When the (001) surface of rock-salt TiN (space group Fm-3m) (6.4 Å film) is calculated with PBE, the work function is 2.94 eV. Experimentally, TiN (Fm-3m) has a work function of 4.5 eV (approximate value).
We ran PBE+D3(BJ) on the (110) surface of Au (space group Im-3m) (9.2 Å film) and found that its work function is 5.08 eV. When Au (fcc, Fm-3m) is measured, the work function is 5.37 eV ((110) face).
When the (100) surface of LaCu2Si2 (space group I4/mmm) (4.2 Å film) is calculated with r2SCAN, the work function is 3.67 eV.
When a monoclinic FePdSi2(001) slab (space group P2_1) (film 18.7 angstroms in thickness) is calculated with PBE (remark: doubtful), the work function is 4.60 eV.
We ran r2SCAN on a monoclinic Al4Cu3(100) slab (space group C2/m) (film 8.8 angstroms in thickness) and found that its work function is 4.39 eV.
When an AlBMo MAB phase(001) slab (space group Cmcm) (film 7.7 angstroms in thickness) is calculated with PBE, the work function is 4.37 eV.
When a rhombohedral ordered Sn0.5Ge0.5(0001) slab (space group R-3m) (hydrogen-terminated film, 21.5 Å thick) is calculated with PBE, the work function is 4.61 eV.
We ran PBE on a rock-salt titanium carbide(001) slab (film 8.6 angstroms in thickness) and found that its work function is 4.43 eV. In the lab, it shows a work function of 3.8 eV ((001) face, experiment quoted from Oshima et al.).